Computed values

crystal; space group; system; method; remark; result; measured
CdZnO2; R3m; Cl substituting for O (next to 3 Cd and 1 Zn), 1 in 14; SevenNet-0 (machine-learned potential); -; substitution energy 1.06 eV; -
TiSnS₄; No. 10; -; DFT-LDA; -; density of states within about 0.2 eV of the Fermi level 0.191 states/eV per atom; -
CdInAlO₄; No. 160; substitutional Pb on the In site (PbIn), at a (0001) biaxial strain of +1.5% (ordered structure's axes), site fraction 1/4; PBE+D3; doubtful: it includes the strain energy of another functional's geometry; substitution energy 2.06 eV; -
Bi₂Te₃; No. 166; -; DFT-LDA; -; bulk modulus 45 GPa; bulk modulus 37.4 GPa (at room temperature)
Zr₃NbC₄; No. 166; neutral missing Zr atom (VZr) (site 2 of 2), 32-atom simulation cell; DFT (PBE); -; density of states within about 0.4 eV of the Fermi level 0.320 states/eV per atom; -
MgHgZn₃S₅; No. 8; -; HSE06@PBE; -; "calculated widest gap near the Fermi level 2.021 eV; calculated gap between filled and empty levels 2.021 eV"; -
Li₅Cl₃Br₂(112̄0); No. 166; 7.2 Å slab; DFT-LDA; -; surface energy 0.40 J/m²; -
Cr₃Ir; No. 223; substitutional Ru on the Ir site (RuIr), with 25% ruthenium; DFT-LDA; -; density of states within about 0.4 eV of the Fermi level 1.364 states/eV per atom; -
zinc blende AlSb(110); -; 8.7 Å slab; r2SCAN meta-GGA; -; ionization potential 5.12 eV; ionisation energy 5.15 eV (single crystal, (110) face, photoelectric threshold)
LuInScAlO₆; No. 146; -; BLYP; -; mean electron effective mass 0.44 electron masses; -
Sb₂S₃; No. 12; sheet, N = 2 layers; PBE+D3(BJ); -; ionization potential 5.85 eV; -
α-Sc(0001); -; 15.3 Å slab; DFT (PBEsol); -; density of states within about 0.2 eV of the Fermi level 2.400 states/eV per atom; -